DFT results

Formula, Symmetry, System, Method, Remark, E_form [eV/atom], lab value
RbPbInP2, P-4m2, -, DFT (PBEsol), -, -0.04, -
Sn3Si5Ge8, Cm, "Cm ordering, 54% unlike pairs", DFT (PBE), -, 0.06, -
PbCaZrSnO6, F-43m, -, MACE-MPA-0 (machine-learned potential), -, -2.40, -
D022 vanadium trialuminide, I4/mmm, -, PW91, -, -0.29, "formation enthalpy = -111 kJ/mol (at 298 K, by calorimetry)"
ZrGe2SiS8, C2/m, -, DFT-LDA, -, -0.59, -
SnHf2CGe2, P3m1, -, r²SCAN+rVV10, doubtful: it includes the strain energy of another functional's geometry, 0.22, -
Ba2SnTiO6, Amm2, -, MS2, doubtful: it includes the strain energy of another functional's geometry, -2.86, -
BaAl2ZrO6, P4/mmm, -, rSCAN, doubtful: it includes the strain energy of another functional's geometry, -3.23, -